{"formula": "Cd2Hg2SSe2Te", "sg": "Amm2", "xc": "PET-OMat-S (machine-learned potential)", "heat of formation [eV atom⁻¹]": -0.35}
{"formula": "V₂Pt₂Se₅Te₃", "sg": "P3m1, trigonal", "case": "FM state", "xc": "mBEEF", "mean density of states in a window of roughly ±0.4 eV centred on EF [states/eV per atom]": 0.511, "spin polarization around the Fermi energy [%]": 56.38, "maximum atom-resolved spin moment [μ_B]": 1.951}
{"formula": "Pb₂CdBi₂", "sg": "I4/mmm, tetragonal", "xc": "DFT (PBEsol)", "heat of formation [eV atom⁻¹]": 0.22}
{"formula": "Cu3N", "sg": "Pm-3m", "expt.": "bulk modulus = 114 GPa (powder, synchrotron X-ray diffraction in a diamond anvil cell)", "xc": "DFT (r2SCAN)", "compression modulus [GPa]": 129}
{"formula": "TaCoCu2", "sg": "Pmmn", "xc": "SevenNet-l3i5 (machine-learned potential)", "lowest zone-center optical phonon frequency (negative if imaginary) [cm^-1]": 67.07}
{"formula": "CaAs₂O₄", "sg": "I4/mmm, tetragonal", "xc": "SCAN", "hole conductivity effective mass (directional harmonic mean) [m_0]": 0.504}
{"formula": "LaLuN₂", "sg": "P4/mmm, tetragonal", "xc": "DFT (LDA)", "remark": "doubtful: the average over energy may be far from the value at the Fermi level itself, and can even change the other way", "mean density of states in a window of roughly ±0.2 eV centred on EF [states/eV per atom]": 0.135}
{"formula": "Pd₂Co₃Pt₂Ni", "sg": "I4̄m2, tetragonal", "case": "(100) in-plane biaxial strain of +0.75%", "xc": "EAM (force field)", "elastic strain energy [meV per atom]": 0.857, "direction-averaged in-plane stress σip (positive for tension) [GPa]": 1.406}
{"formula": "Cr₂TaHfC₄", "sg": "P2/m, monoclinic", "xc": "DFT (r2SCAN)", "remark": "not the ground state", "avg. NN distance at the Hf site (6 neighbors) [Å]": 2.248}
{"formula": "RbTaBr₆", "sg": "R3̄m, rhombohedral", "xc": "PET-MAD-S 1.6 (machine-learned potential)", "V/N [Å3/atom]": 34.2}
{"formula": "B₃Al₃As₂Sb₄", "sg": "P3m1, trigonal", "xc": "DFT (r2SCAN)", "compression modulus [GPa]": 70}
{"formula": "Rb₃KMg₂Pb₂", "sg": "Pm, monoclinic", "xc": "AM05", "V/N [Å3/atom]": 42.6}